DFT results

Formula; Space group; Case; Method; Remark; Result; experiment
ordered Sc0.75Al0.25N; C2/m; -; PBE; -; average volume per atom 10.8 Å³ per atom; -
B2 NiAl; -; (110) slab, 8.2 Å slab; PBE; -; work function φ 4.77 eV; work function = 4.81 eV (CsCl structure (B2), (110) face, photoemission low-energy cutoff)
Nb3Te4; P63/m; -; PBE; -; electronic density of states near the Fermi level (within about 0.4 eV) 0.449 states/eV per atom; -
TlInBi2; Pmma; Mg at the In position (Mg_In), Mg doping level: 25%; PBEsol; -; electronic density of states near the Fermi level (within about 0.4 eV) 0.492 states/eV per atom; -
Zn2ScGa3O8; R-3m; -; r²SCAN+D3(BJ); -; enthalpy of formation -2.31 eV per atom; -
SnF4; I4/mmm; atomically thin sheet, 4-layer stack; r²SCAN+D3(BJ); -; "⟨d_NN⟩ 1.944 Å; thickness between the outermost atoms 15.40 Å; mean layer spacing 3.889 Å"; -
Hf2TiS6; C2/m; atomically thin sheet, 2-layer stack; r²SCAN+D3(BJ); -; "⟨d_NN⟩ 2.475 Å; thickness between the outermost atoms 8.764 Å; mean layer spacing 5.842 Å"; -
RhCuAl4; I422; (100) surface, 9.1 Å film; r²SCAN; doubtful; electronic density of states near the Fermi level (within about 0.2 eV) 0.375 states/eV per atom; -
rocksalt ZnO; -; (001) slab, 12.8 Å slab; PBE; -; calculated bandgap energy 0.82 eV; bulk ZnO (phase not stated): band gap = 3.2 eV (near room temperature)
anatase-type ZrO2; I41/amd; (001) surface, 16.2 Å film; rigid-ion Morse (force field); -; surface energy 1.69 J/m^2; ZrO2 (monoclinic, P21/c): mean surface energy = 3.4 J/m² (surface enthalpy, anhydrous surface, averaged over facets, calorimetry on nanoparticles)
CoPt2Ni; Pmmm; (110) slab, 8.7 Å slab; PBE; -; total magnetic moment per atom 0.87 Bohr magnetons per atom; -
RuGe2; Fm-3m; (111) slab, 16.9 Å slab; PBEsol; -; work function φ 4.61 eV; -
ordered Mg0.5Zn0.5O; Pm; -; PBE; -; "a-axis lattice constant 5.259 Å; cell parameter along the b axis 3.040 Å; length of lattice vector c 7.427 Å; D_calc 5.105 g/cm^3; ⟨d_NN⟩ 2.129 Å; angle between the a and c axes of the conventional cell 90.02 degrees"; -
PtCoO2 delafossite; -; -; PBE; -; electronic density of states near the Fermi level (within about 0.4 eV) 0.208 states/eV per atom; -
ordered Cs0.75Rb0.25H; Pm-3m; -; PBEsol; -; average electron effective mass 0.47 m₀; -
orthorhombic LaBO3; -; (010) slab, 10.2 Å slab; PBE+D3; -; E_vac − E_VBM 6.18 eV; -
BiSbSeS2; -; sheet; SevenNet-0 (machine-learned potential); -; enthalpy of formation -0.30 eV per atom; -
Ta2O5; Cmmm; (010) slab, 6.5 Å slab; r²SCAN; -; calculated bandgap energy 2.38 eV; bulk Ta2O5 (phase not stated): band gap = 3.85 eV (crystalline)
HfWN2; P-6m2; (11-20) slab, 5.8 Å slab; PBE; doubtful: it includes the strain energy of another functional's geometry; surface energy 2.45 J/m^2; -
Cs3P2Br4Cl5; P1; -; r²SCAN; -; "hole conductivity effective mass (directional harmonic mean) 1.094 m₀; excess enthalpy over a mechanical mixture of P-3m1 Cs3P2Cl9 and P-3m1 Cs3P2Br9 2.384 meV atom⁻¹"; -
ScN; -; (110)-cut slab, ca. 10 Å thick; PBEsol; -; E_vac − E_CBM 3.04 eV; -
HfS3; -; As at the S position (As_S) (4-fold site) in a sheet, As doping level: 16.7%; PBEsol; doubtful; work function φ 5.47 eV; -
TiHfCN; P4/mmm; (110) slab, 9.0 Å slab; PET-OMat-S (machine-learned potential); -; surface energy 1.22 J/m^2; -
ordered Ta0.5Nb0.5B; Amm2; -; PET-OMAD-S (machine-learned potential); -; softest optical mode frequency at q = 0 (negative if unstable) 184.3 cm⁻¹; -